Computed values

With DFT-PBEsol, we obtain for 1T-palladium ditelluride (pressure: 3 GPa) a density of states within about 0.2 eV of the Fermi level of 0.484 states/eV per atom.

With DFT-PBE, we obtain for TaSbO<sub>5</sub> in Cmcm an energy of formation of -1.89 eV per atom.

With SCAN, we obtain for Sc<sub>3</sub>In<sub>2</sub>Al<sub>3</sub>N<sub>8</sub> in Cm a hole mass (harmonic mean over directions) of 0.522 m_e.

Calculations on PbBrI in P3m1 with r²SCAN+rVV10 yield a lowest optical phonon at the zone centre (negative if imaginary) of 63.89 cm⁻¹.

With DFT-PBE, we obtain for ScTaB<sub>4</sub> in Pmmm an energy of formation of -0.90 eV per atom.

With DFT-PBE, we obtain for PbSiC<sub>2</sub> in R3m (-3% (0001) biaxial strain) a computed smallest direct gap of 0.424 eV.

With DFT-PBEsol, we obtain for BaSrTiSnO6 in P4mm a volume of 13.0 Å³ per atom.

With DFT (LDA), we obtain for YSc<sub>2</sub>N<sub>3</sub> in P4/mmm a volume of 12.0 Å³ per atom.

With CHGNet 0.3.0 (machine-learned potential), we obtain for LaNd<sub>3</sub>Zr<sub>4</sub>O<sub>14</sub> in R-3m (-1.5% (11-20) biaxial strain) a volume of 14.2 Å³ per atom.

Calculations on a two-dimensional (2D) nanosheet of PtS<sub>2</sub> (platinum disulfide) with HSE06@PBE yield a computed smallest direct gap of 2.861 eV.

Measurements on ZrOs2 (C14, P63/mmc) at ambient pressure find a = 5.219, c = 8.538 Å. With DFT-r2SCAN, we obtain for hexagonal Laves phase ZrOs<sub>2</sub> (pressure: 1.5 GPa) a lattice constant a of 5.191 Å, a lattice constant c of 8.566 Å, a density of 15.67 g/cm³, a mean distance to the nearest neighbour of 2.704 Å, a shortest distance from Os to its first shell of neighbours of 2.504 Å and a longest distance from Os to its first shell of neighbours of 3.077 Å.

With DFT-PBE, we obtain for Fe<sub>6</sub>GaSn in P-6m2 a lattice constant a of 5.315 Å, a lattice constant c of 4.272 Å, a density of 8.317 g/cm³, a mean distance to the nearest neighbour of 2.534 Å, a shortest distance from Fe to its first shell of neighbours of 2.448 Å and a longest distance from Fe to its first shell of neighbours of 2.867 Å.

As measured, unstrained WS2 (3R, R3m) has an optical gap of 2.07 eV. Calculations on 3R-tungsten disulfide in R3m (+1% (10-10) biaxial strain) with HSE06@PBE yield a computed band gap of 1.43 eV.

Calculations on Eu<sub>2</sub>HgCd in Fm-3m (lattice fixed to that of Eu<sub>2</sub>HgIn) with DFT-PBEsol yield a mean Fermi velocity of 2.914 10⁵ m/s and a largest spin moment on one atom of 6.778 μB.

As measured, TiO2 (I41/amd) has a smallest direct gap of 3.98 eV (anatase, experiment quoted from earlier work). With DFT-PBE, we obtain for anatase TiO2 in I41/amd a computed smallest direct gap of 2.422 eV.

With GW (G0W0@PBE), we obtain for CdZnGe2O6 in R3 (on the lattice of CdZnSn2O6) a computed band gap of 2.01 eV.